Computed values

Task: estimate the OFR2 result for Co2NiGa3 in P4/mmm (-1.5% biaxial strain in the (001) plane, other dimensions held).
Answer: DOS near EF (about ±0.2 eV) 0.438 states/eV per atom, energy relative to the unstrained structure 8.049 meV per atom and mean in-plane stress σ∥ (positive = tensile) -6.631 GPa

Task: estimate the DFT (PBEsol) result for CoN2O8Sr2 in C2/m, No. 12 (under 4 GPa).
Answer: maximum spin magnetic moment on a single atom 0.919 μ_B

Task: estimate the PBEsol0 result for BiN2F5 in Immm (+3% biaxial strain in the (100) plane).
Answer: calculated minimum direct band gap 5.375 eV

Q: What does hybrid DFT (HSE06) give for Co2GaZn in I4/mmm, No. 139?
A: The net magnetic moment μ is 0.00 Bohr magnetons per atom.

Task: estimate the TPSS result for Pb2TiSiO6 in P4/mmm (remark: doubtful).
Answer: me* 0.61 m₀

Task: estimate the WC result for F6MnNa2 in P-31m, No. 162 (FM spin arrangement).
Answer: formation energy from the elements -2.57 eV per atom

Q: What does hybrid DFT (HSE06) give for Ba2CdH6 in I4/mmm?
A: The calculated band gap is 2.22 eV.

Task: estimate the PBEsol+DMFT result for HfNbSe3Te in P3m1.
Answer: largest screened d-shell local moment in the paramagnetic phase 0.273 μ_B, largest unscreened (instantaneous) d-shell local moment 1.763 μ_B and quasi-particle mass in units of the bare band mass 1.184

Task: estimate the DFT (r2SCAN) result for ordered Ga0.625Al0.375Sb0.75As0.25 in Cm, No. 8.
Answer: mass density 4.959 g cm⁻³, average nearest-neighbor distance 2.583 angstrom, length of lattice vector a 14.12 angstrom, b-axis lattice constant 4.274 angstrom, unit-cell parameter c 14.77 angstrom and β angle of the conventional unit cell 100.2 deg

Task: estimate the MACE-MPA-0 (machine-learned potential) result for B4C2Ni3RhY2 in C222, No. 21.
Answer: softest optical mode frequency at q = 0 (negative if unstable) 88.58 1/cm

Q: What does hybrid DFT (HSE06) give for FeZnPb2O6 in R3 (+3% uniaxial strain along [0001])?
A: The net magnetic moment μ is 0.21 Bohr magnetons per atom.

Q: What does AM05 give for Ga5N2P3 in R3m, No. 160 (remark: doubtful: it includes the strain energy of another functional's geometry)?
A: The formation energy from the elements is -0.27 eV per atom.

Q: What does DFT (r2SCAN) give for Nb16TaTi in C2/m, No. 12?
A: The DOS near EF (about ±0.4 eV) is 1.397 states/eV per atom.

Task: estimate the HSE06+D3(BJ) result for InLuS3 in Cmc21, No. 36 (lattice fixed to that of ScInS3).
Answer: strong-absorption edge at α = 10 × 10⁴ cm⁻¹ 4.001 eV, reflectivity R(λ = 589 nm) 18.71 %, n(589 nm) 2.524, extinction coefficient at 589 nm 0.000, n(193 nm) 2.299 and extinction coefficient at 193 nm 1.500

Task: estimate the PET-MAD-S 1.6 (machine-learned potential) result for zincblende MgSe.
Answer: Voigt–Reuss–Hill shear modulus 17.41 GPa, E_Hill 46.50 GPa, elastic constant C11 60.38 GPa, elastic constant C12 40.48 GPa, elastic constant C44 25.31 GPa and Voigt-Reuss-Hill Poisson ratio ν_VRH 0.336

Task: estimate the DFT (r2SCAN) result for Cd6S4SeTe in P3m1, No. 156.
Answer: harmonic average of the effective mass of holes over crystal directions 0.315 m₀

Q: What does mBEEF give for Al4CdY in F-43m, No. 216?
A: The formation energy from the elements is -0.18 eV per atom.

Q: What does DFT-LDA give for a 2D slab of CrS4Sb (remark: not the ground state)?
A: The net magnetic moment μ is 0.43 Bohr magnetons per atom.

Q: What does DFT (PBEsol) give for RuTa3 in P21/m (remark: doubtful: it relaxed to a cell whose proportions differ from the given one's by over 8%)?
A: The mean atomic volume is 16.6 A^3/atom.

Q: What does DFT (PBEsol) give for O3PbSn in I4/mcm, No. 140 ((001) in-plane biaxial strain of +1.5%, no out-of-plane cell relaxation)?
A: The calculated minimum direct band gap is 1.765 eV.
As measured, unstrained O3PbSn (Fd-3m) has a band gap of 2.8 eV (powder, UV-vis diffuse reflectance).

Task: estimate the hybrid DFT (HSE06) result for SbSi in R3m, No. 160.
Answer: calculated minimum direct band gap 1.544 eV

Task: estimate the DFT-LDA result for PuSe2 in P4/nmm, No. 129 (+1% equibiaxial strain in (001)).
Answer: DOS near EF (about ±0.2 eV) 2.290 states/eV per atom, spin polarization around the Fermi energy 93.02 % and maximum spin magnetic moment on a single atom 4.830 μ_B

Task: estimate the hybrid DFT (HSE06) result for CrMnCo4Al2 in P4/mmm (remark: doubtful: the cell isn't fully relaxed).
Answer: net magnetic moment μ 1.50 Bohr magnetons per atom

Q: What does DFT (PBEsol) give for InLuSe2 in R-3m, No. 166?
A: The harmonic average of the effective mass of holes over crystal directions is 0.177 m₀, the Voigt–Reuss–Hill shear modulus is 26.56 GPa, the E_Hill is 66.41 GPa, the elastic constant C11 is 78.38 GPa and the elastic constant C12 is 20.09 GPa.